GW (G₀W₀@PBE) run on ordered Zr0.75Ti0.25O2 [P-4m2], at 10 GPa finished: theoretical Eg (direct) = 3.983 eV
HSE run on ZrPtGe [F-43m] finished: theoretical Eg (direct) = 2.510 eV
HSE06@PBE run on Al7PAs6 [Imm2] finished: theoretical Eg (direct) = 2.142 eV
r²SCAN+D4 run on AlBiO3 [R-3], +2.4% biaxial strain in the (0001) plane, other dimensions held finished: theoretical Eg (direct) = 3.796 eV
HSE06@PBE run on BiSbSeTe2 [C2/m] finished: theoretical Eg (direct) = 0.396 eV
HSE06@PBE run on ordered NaTa0.5Nb0.5O3 [P4/mmm] finished: theoretical Eg (direct) = 3.924 eV
GW (G₀W₀@LDA) run on tetragonal PTO, +2% biaxial strain in the (001) plane finished: theoretical Eg (direct) = 3.297 eV
GW (G₀W₀@PBE) run on SnGeO4 [Cmmm], +1.5% uniaxial strain along [001] finished: theoretical Eg (direct) = 2.413 eV
r²SCAN+D3(BJ) run on zinc-blende aluminum phosphide, -3% uniaxial strain along [110] finished: theoretical Eg (direct) = 3.812 eV [experiment: unstrained AlP (zincblende, F-43m): smallest direct gap = 3.63 eV (4 K, optical)]
GGA-PBEsol run on Hf2ZrSe6, sheet, +1.5% biaxial strain in its plane finished: theoretical Eg (direct) = 1.288 eV
GW (G₀W₀@PBE) run on zinc-blende GaP [F-43m] finished: theoretical Eg (direct) = 2.326 eV [experiment: smallest direct gap = 2.88 eV (0 K, optical absorption)]
HSE run on ordered Cr2S1.5Se1.5 [R3], +1.6% uniaxial strain along [0001] finished: theoretical Eg (direct) = 0.675 eV, maximum local spin moment = 3.109 μB
GGA-PBEsol run on ordered Sn0.25Ge0.5Si0.25O2 [P2] finished: theoretical Eg (direct) = 1.701 eV
PBE+U run on SrPbTi2O6 [P4mm] (remark: doubtful) finished: theoretical Eg (direct) = 2.332 eV
HSE run on cubic zirconium dioxide [Fm-3m], at 8 GPa finished: theoretical Eg (direct) = 5.640 eV [experiment: ZrO2 (monoclinic, P21/c) at ambient pressure: smallest direct gap = 5.3 eV (electron energy loss spectroscopy)]
HSE06@PBE run on rock-salt quicklime [Fm-3m], at 8 GPa finished: theoretical Eg (direct) = 5.991 eV [experiment: CaO (Fm-3m) at ambient pressure: smallest direct gap = 7.08 eV (assigned to Γ though others put the least direct gap at X, at an unstated temperature)]